Calculated properties

formula; space group; system; method; remark; result; observed
Hf4C3N; Pm-3m, no. 221; -; DFT-PBE; -; "density of states within about 0.4 eV of the Fermi energy 0.178 states/eV per atom; shear modulus (VRH average) 191.0 GPa; Young's modulus (Voigt–Reuss–Hill average) 454.1 GPa; E_mix (ref. HfN and HfC, both Fm-3m) -58.58 meV atom⁻¹; ν_H 0.189; v_L (polycrystal) 6.234 km/s"; -
Ti3CoPd2Ge3(110); Amm2, no. 38; t_film = 7.1 Å; DFT-r2SCAN; doubtful: it includes the strain energy of another functional's geometry; γ_surf 1.96 J/m^2; -
Cd3Hg2Te5; R3m, no. 160; -; PET-OMAD-S (machine-learned potential); -; formation energy from the elements -0.28 eV atom⁻¹; -
ZrFe6SiGe5; P-6m2, no. 187; -; DFT-PBEsol; -; magnetic moment per atom 0.61 μB per atom; -
BaCo2AsPO8; R3, no. 146; -; DFT-PBE; -; mean atomic volume 13.1 Å³ per atom; -
MgSiN2; -; (110) film, about 10 Å thick (on the ordered crystal's own axes), with Ge for the outermost Mg; HSE06@PBE; -; calculated VBM–CBM gap 3.17 eV; -
Sc4Se3Te3; P2/m, no. 10; sheet, 2L; PBE+D3(BJ); -; ionisation energy 5.39 eV; -
K2HCl(11-20); R-3m, no. 166; t_film = 4.3 Å; DFT-PBE; -; γ_surf 0.20 J/m^2; -
CoPtGeSi; Pmn2_1, no. 31; -; DFT-PBEsol; -; mean atomic volume 13.9 Å³ per atom; -
TaNbW2S8; -; I_S center (next to 1 Nb, 1 Ta and 1 W) in a sheet, 1 out of 24; PET-OMAD-S (machine-learned potential); -; substitutional energy 0.61 eV; -
delafossite CuGaO2; R-3m; (11-20) surface, 5.9 Å film; DFT-r2SCAN; -; calculated VBM–CBM gap 1.01 eV; bulk CuGaO2 (R-3m): band gap 2.55 eV (powder, optical absorption)
TiNb2Mo2N5; P3m1, no. 156; neutral Vac_Nb center (site 2 of 2), calculated in a cell of 40 atoms; DFT-PBE; -; density of states within about 0.4 eV of the Fermi energy 0.370 states/eV per atom; -